Simulation summary

KScSn2O6 (P4/mmm)
functional: r2SCAN meta-GGA
mass density: 5.449 g/cm3
average nearest-neighbor distance: 2.148 Å
lattice parameter a: 3.984 Å
c-axis lattice parameter: 8.014 Å
mean distance d_avg of the 6 nearest atoms from the Sn site: 2.017 Å

La2CuHfS6 (Fm-3m)
functional: DFT (PBEsol)
mass density: 5.633 g/cm3
average nearest-neighbor distance: 2.513 Å
lattice parameter a: 9.435 Å
mean distance d_avg of the 6 nearest atoms from the Hf site: 2.427 Å

B2 MgRh
functional: r2SCAN meta-GGA
mass density: 7.172 g/cm3
average nearest-neighbor distance: 2.675 Å
lattice parameter a: 3.088 Å
mean distance d_avg of the 8 nearest atoms from the Rh site: 2.675 Å
experiment: a = 3.099 Å (diffraction)

α-Ti (P63/mmc)
functional: DFT (PBEsol)
mass density: 4.763 g/cm3
average nearest-neighbor distance: 2.837 Å
lattice parameter a: 2.900 Å
c-axis lattice parameter: 4.581 Å
mean distance d_avg of the 12 nearest atoms from the Ti site: 2.869 Å
experiment: density 4.5 g/cm³ (298 K), a = 2.95, c = 4.683 Å (293 K)

C-type Y2O3, -1% biaxial strain in the (001) plane
functional: DFT (PBEsol)
mass density: 5.168 g/cm3
average nearest-neighbor distance: 2.232 Å
smallest first-neighbour distance of yttrium: 2.227 Å
maximum distance from Y to its first-shell neighbors: 2.317 Å
strain perpendicular to the (001) plane: 1.012 %
experiment: unstrained Y2O3 (cubic, Ia-3): density 5 g/cm³

Ba2ZrNbO6 (P4/mmm)
functional: DFT (PBEsol)
mass density: 6.550 g/cm3
average nearest-neighbor distance: 2.218 Å
lattice parameter a: 4.125 Å
c-axis lattice parameter: 8.267 Å
mean distance d_avg of the 6 nearest atoms from the Nb site: 2.047 Å

ordered Zn0.5Cd0.5O (P4/mmm)
functional: DFT (PBEsol)
mass density: 7.505 g/cm3
average nearest-neighbor distance: 2.259 Å
lattice parameter a: 3.205 Å
c-axis lattice parameter: 4.518 Å
mean distance d_avg of the 6 nearest atoms from the Zn site: 2.264 Å

LaMg3Si2 (P6/mmm)
functional: DFT (PBEsol)
mass density: 3.466 g/cm3
average nearest-neighbor distance: 2.840 Å
lattice parameter a: 5.901 Å
c-axis lattice parameter: 4.257 Å
mean distance d_avg of the 8 nearest atoms from the Mg site: 2.838 Å

layered LiCrO2 (R-3m)
functional: DFT (PBEsol)
remark: not the ground state
mass density: 4.348 g/cm3
average nearest-neighbor distance: 2.023 Å
lattice parameter a: 2.913 Å
c-axis lattice parameter: 14.18 Å
mean distance d_avg of the 6 nearest atoms from the Li site: 2.127 Å
experiment: a = 2.899, c = 14.418 Å (powder XRD)

NaBiNH (R3m)
functional: rev-vdW-DF2
mass density: 6.507 g/cm3
average nearest-neighbor distance: 2.410 Å
lattice parameter a: 3.559 Å
c-axis lattice parameter: 17.24 Å
mean distance d_avg of the 3 nearest atoms from the Na site: 2.482 Å

Rh3Se8 (R-3)
functional: DFT (PBEsol)
mass density: 7.453 g/cm3
average nearest-neighbor distance: 2.455 Å
lattice parameter a: 8.462 Å
c-axis lattice parameter: 10.14 Å
mean distance d_avg of the 6 nearest atoms from the Rh site: 2.480 Å
experiment: a = 8.544, c = 10.197 Å (diffraction)

NaLiTa2Se6 (R3)
functional: DFT (PBE)
mass density: 6.056 g/cm3
average nearest-neighbor distance: 2.528 Å
lattice parameter a: 6.835 Å
c-axis lattice parameter: 17.60 Å
mean first-shell distance ⟨R⟩ for the Se site: 2.677 Å

GeSSe (P-3m1)
functional: PBE+D3(BJ)
mass density: 4.891 g/cm3
average nearest-neighbor distance: 2.493 Å
lattice parameter a: 3.499 Å
c-axis lattice parameter: 11.77 Å
mean distance d_avg of the 6 nearest atoms from the Ge site: 2.493 Å
experiment: GeSSe (β): density 3.6 g/cm³ (after shock compression)

Al2MnNi (P4/mmm)
functional: DFT (PBE)
mass density: 5.527 g/cm3
average nearest-neighbor distance: 2.526 Å
lattice parameter a: 2.801 Å
c-axis lattice parameter: 6.417 Å
mean distance d_avg of the 12 nearest atoms from the Ni site: 2.602 Å

TaVO4 (Cmmm)
functional: DFT (PBE)
mass density: 7.255 g/cm3
average nearest-neighbor distance: 2.003 Å
lattice parameter a: 6.617 Å
lattice parameter b: 6.743 Å
c-axis lattice parameter: 3.035 Å
mean distance d_avg of the 6 nearest atoms from the Ta site: 2.006 Å

PtInAl (F-43m), +1.2% biaxial strain in the (001) plane
functional: DFT (PBEsol)
mass density: 9.504 g/cm3
average nearest-neighbor distance: 2.674 Å
smallest first-neighbour distance of platinum: 2.674 Å
maximum distance from Pt to its first-shell neighbors: 2.674 Å
strain perpendicular to the (001) plane: -1.477 %